Computed values

formula, space group, case, theory, remark, result, measured
PbS2O8, C2/m, -, TASK, -, median energy of the optical transitions 6.683 eV, -
Hf3Al, Pm-3n, on the lattice of Nb3Al, PET-OMat-S (machine-learned potential), -, longitudinal speed of sound in a polycrystal 4.721 km/s; transverse speed of sound in a polycrystal 2.468 km/s; elastic Debye temperature 315.4 K, -
selenious anhydride, No. 26, +1% biaxial strain in the (010) plane, DSH, -, calculated smallest direct gap 6.716 eV; median energy of the optical transitions 10.27 eV, -
ZnSnGeO5, No. 15, -, PBEsol, -, calculated band gap 1.80 eV, -
BaSrScFeO6, F-43m, on the lattice of BaSrScTiO6, PBEsol, -, shear modulus (Hill average) 67.50 GPa; Young's modulus (Hill average) 169.5 GPa; elastic constant C11 203.1 GPa; elastic constant C12 72.04 GPa; elastic constant C44 68.85 GPa; largest spin moment on one atom 2.248 μB, -
Ge4SeTe3, Pmc21, -, r2SCAN+rVV10, -, hole mass (harmonic mean over directions) 0.125 m_e, -
ZnRhTe, F-43m, "+2.4% biaxial strain in the (110) plane, other dimensions held", vdW-DF2, -, calculated band gap 0.00 eV, -
C6Al2Cl10N2S4, No. 2, at 6 GPa, r2SCAN+D3(BJ), doubtful: the cell isn't fully relaxed, volume 17.3 Å³/atom, "C6Al2Cl10N2S4 (P-1) at ambient pressure: volume = 22.63 Å³/atom (293 K, diffraction)"
platinum dinitride, No. 205, -1% biaxial strain in the (111) plane, r2SCAN, -, volume 9.2 Å³/atom, -
tin zinc selenide SnZnSe2, No. 156, -, PBEsol+D3(BJ), -, calculated band gap 0.35 eV, -
CdAlSbTe, No. 160, -, HSE06, -, calculated smallest direct gap 1.584 eV, -
HfZr3S3Se5, Cm, +4.5% shear strain between [010] and [100], SevenNet-0+D3(BJ) (machine-learned potential), -, energy relative to the unstrained cell 1.172 meV/atom; shear stress 0.348 GPa, -
Sc2Au2Zn3, C2/m, -1.2% biaxial strain in the (100) plane, GAM, -, density of states within about 0.2 eV of the Fermi level 0.597 states/eV per atom, -
lanthanum aluminum sulfide LaAlS3, No. 167, -, MACE-MPA-0+D3(BJ) (machine-learned potential), doubtful: the cell is unstable against strain in DFT, bulk modulus 101 GPa, -
platinum niobium sulfide PtNb2S6, No. 12, at 4.5 GPa, GFN1-xTB (tight binding), -, density of states within about 0.2 eV of the Fermi level 0.356 states/eV per atom, -
KVN2, Fd-3m, -, HSE06, -, Poisson's ratio (Hill average) 0.358; longitudinal speed of sound in a polycrystal 7.681 km/s; transverse speed of sound in a polycrystal 3.616 km/s; elastic Debye temperature 470.6 K, -